Simulation summary

WVS2Se2 [P3m1] was studied in PBE+D3(BJ), where its density equals 6.931 g/cm^3, its average distance from each atom to its closest neighbor equals 2.417 Å, its cell parameter a equals 3.214 Å, its c-axis lattice parameter equals 12.24 Å and its average distance from the V site to its 6 nearest neighbors equals 2.409 Å.

Within GGA-PBE, Al2PSb [R3m, rhombohedral] is found to have a density of 3.401 g/cm^3, an average distance from each atom to its closest neighbor of 2.468 Å, a cell parameter a of 4.140 Å, a c-axis lattice parameter of 20.40 Å and an average distance from the Al site to its 4 nearest neighbors of 2.544 Å.

indium telluride (In2Te5) [I4/m, tetragonal] was studied in GGA-PBEsol, where its density equals 6.202 g/cm^3, its average distance from each atom to its closest neighbor equals 2.856 Å, its cell parameter a equals 7.983 Å, its c-axis lattice parameter equals 7.290 Å and its average distance from the In site to its 4 nearest neighbors equals 2.829 Å.

Within rev-vdW-DF2, PbBr2 [P63mc] is found to have a density of 5.708 g/cm^3, an average distance from each atom to its closest neighbor of 3.058 Å, a cell parameter a of 4.424 Å, a c-axis lattice parameter of 12.60 Å and an average distance from the Br site to its 3 nearest neighbors of 3.058 Å. In the lab, PbBr2 (Pnma) shows a density of 6.67 g/cm³ (given as specific gravity).

Within DFT-LDA, MgBe2Zn3Se6 [P31m] is found to have a density of 4.864 g/cm^3, an average distance from each atom to its closest neighbor of 2.305 Å, a cell parameter a of 6.681 Å, a c-axis lattice parameter of 6.291 Å and an average distance from the Be site to its 4 nearest neighbors of 2.225 Å.

magnesium gallium carbide (Mg3GaC) [Pm-3m, cubic] was studied in GGA-PBEsol, where its density equals 3.074 g/cm^3, its average distance from each atom to its closest neighbor equals 2.367 Å, its cell parameter a equals 4.372 Å and its average distance from the C site to its 6 nearest neighbors equals 2.186 Å.

L12 FePt3 was studied in GGA-PBE (remark: not the ground state), where its density equals 17.84 g/cm^3, its average distance from each atom to its closest neighbor equals 2.763 Å, its cell parameter a equals 3.908 Å and its average distance from the Pt site to its 12 nearest neighbors equals 2.763 Å. As measured, it has a density of 18.42 g/cm³ (isoferroplatinum, calculated from X-ray cell) and a = 3.88 Å (L1_2).

Within GGA-PBEsol, iridium antimonide (Ir2Sb) [Fm-3m, cubic] is found to have a density of 15.53 g/cm^3, an average distance from each atom to its closest neighbor of 2.600 Å, a cell parameter a of 6.004 Å and an average distance from the Sb site to its 8 nearest neighbors of 2.600 Å.

Within GGA-PBE, SiC [P-6m2] is found to have a density of 3.627 g/cm^3, an average distance from each atom to its closest neighbor of 2.098 Å, a cell parameter a of 2.871 Å, a c-axis lattice parameter of 2.573 Å and a minimum Si–neighbor distance d_min of 2.098 Å. When SiC (hexagonal, P63mc) is measured, the density is 3.2 g/cm³ (300 K).

Within rev-vdW-DF2, lithium gold tantalum chloride (LiAuTaCl6) [R3, rhombohedral] is found to have a density of 4.785 g/cm^3, an average distance from each atom to its closest neighbor of 2.428 Å, a cell parameter a of 6.421 Å, a c-axis lattice parameter of 17.42 Å and an average distance from the Ta site to its 6 nearest neighbors of 2.408 Å.

Within GGA-PBEsol, rubidium copper sulfide (RbCu3S2) [C2/m, monoclinic] is found to have a density of 5.244 g/cm^3, an average distance from each atom to its closest neighbor of 2.424 Å, a cell parameter a of 14.43 Å, a b-axis length of 3.846 Å, a c-axis lattice parameter of 8.374 Å and a β angle of the conventional unit cell of 111.9 degrees. As measured, it has a = 14.813, b = 3.941, c = 8.364 Å (single crystal, 294 K, single-crystal diffraction, on the paper's own axes).

barium magnesium vanadium oxide (BaMgVO4) [I4mm, tetragonal] was studied in DFT-LDA, where its density equals 4.897 g/cm^3, its average distance from each atom to its closest neighbor equals 2.010 Å, its cell parameter a equals 3.763 Å, its c-axis lattice parameter equals 13.25 Å and its average distance from the Mg site to its 9 nearest neighbors equals 2.508 Å.

gold gallium selenide (AuGaSe2) [P3m1, trigonal] was studied in GGA-PBEsol, where its density equals 7.016 g/cm^3, its average distance from each atom to its closest neighbor equals 2.472 Å, its cell parameter a equals 4.183 Å, its c-axis lattice parameter equals 6.632 Å and its average distance from the Ga site to its 4 nearest neighbors equals 2.542 Å.

GaInNSb [P4/mmm, tetragonal] was studied in GGA-PBEsol, where its density equals 7.299 g/cm^3, its average distance from each atom to its closest neighbor equals 2.578 Å, its cell parameter a equals 3.759 Å, its c-axis lattice parameter equals 5.156 Å and its average distance from the N site to its 8 nearest neighbors equals 2.899 Å.

Within GGA-PBE, niobium phosphide (NbP) [P63/mmc, hexagonal] is found to have a density of 6.450 g/cm^3, an average distance from each atom to its closest neighbor of 2.545 Å, a cell parameter a of 3.311 Å, a c-axis lattice parameter of 6.720 Å and a minimum Nb–neighbor distance d_min of 2.545 Å. In the lab, NbP (tetragonal, I41md) shows a density of 6.54 g/cm³ (theoretical density).

Within r²SCAN, MgHg3S4 [Pm] is found to have a density of 6.208 g/cm^3, an average distance from each atom to its closest neighbor of 2.510 Å, a cell parameter a of 6.768 Å, a b-axis length of 4.162 Å, a c-axis lattice parameter of 7.164 Å and a β angle of the conventional unit cell of 90.04 degrees.

Within r²SCAN, Ga4As3Sb [Cm, monoclinic] is found to have a density of 5.361 g/cm^3, an average distance from each atom to its closest neighbor of 2.478 Å, a cell parameter a of 13.45 Å, a b-axis length of 8.155 Å, a c-axis lattice parameter of 9.751 Å and a β angle of the conventional unit cell of 133.6 degrees.

Within GGA-PBE, half-Heusler ScAuSn (+3% [001] uniaxial strain) is found to have a density of 8.589 g/cm^3, an average distance from each atom to its closest neighbor of 2.830 Å, a shortest Sn–neighbor distance in the first coordination shell of 2.830 Å, a longest center-to-vertex distance in the Sn coordination polyhedron of 2.830 Å and an avg. transverse strain ε_T of -0.988 %.

niobium tungsten iridium oxide (Nb2WIrO8) [Cmm2, orthorhombic] was studied in GGA-PBE, where its density equals 8.237 g/cm^3, its average distance from each atom to its closest neighbor equals 2.001 Å, its cell parameter a equals 6.920 Å, its b-axis length equals 6.961 Å, its c-axis lattice parameter equals 5.775 Å and its average distance from the Ir site to its 6 nearest neighbors equals 2.038 Å.

half-Heusler LiAuSb (+3% [110] uniaxial strain) was studied in DFT-LDA, where its density equals 8.762 g/cm^3, its average distance from each atom to its closest neighbor equals 2.712 Å, its shortest Sb–neighbor distance in the first coordination shell equals 2.711 Å, its longest center-to-vertex distance in the Sb coordination polyhedron equals 2.726 Å and its avg. transverse strain ε_T equals -1.222 %.

lithium indium scandium oxide (Li2InScO4) [P-3m1, trigonal] was studied in GGA-PBEsol, where its density equals 3.813 g/cm^3, its average distance from each atom to its closest neighbor equals 1.868 Å, its cell parameter a equals 3.233 Å, its c-axis lattice parameter equals 11.43 Å and its average distance from the Li site to its 2 nearest neighbors equals 1.771 Å.

gold gallium telluride (AuGaTe2) [I4/mcm, tetragonal] was studied in GGA-PBEsol, where its density equals 8.597 g/cm^3, its average distance from each atom to its closest neighbor equals 2.807 Å, its cell parameter a equals 8.497 Å, its c-axis lattice parameter equals 5.584 Å and its average distance from the Au site to its 4 nearest neighbors equals 2.807 Å.

Within GGA-PBE, In2BP2Sb [I4mm] is found to have a density of 4.599 g/cm^3, an average distance from each atom to its closest neighbor of 2.371 Å, a cell parameter a of 3.989 Å, a c-axis lattice parameter of 19.25 Å and an average distance from the B site to its first coordination shell of 1.784 Å.

cubic Laves phase NbCr2 (+2.4% (001) biaxial strain) was studied in GGA-PBEsol, where its density equals 7.957 g/cm^3, its average distance from each atom to its closest neighbor equals 2.541 Å, its shortest Nb–neighbor distance in the first coordination shell equals 2.785 Å, its longest center-to-vertex distance in the Nb coordination polyhedron equals 2.991 Å and its ε_zz (z normal to the (001) plane) equals -3.231 %. Experimentally, unstrained NbCr2 (Fd-3m) has a density of 7.76 g/cm³.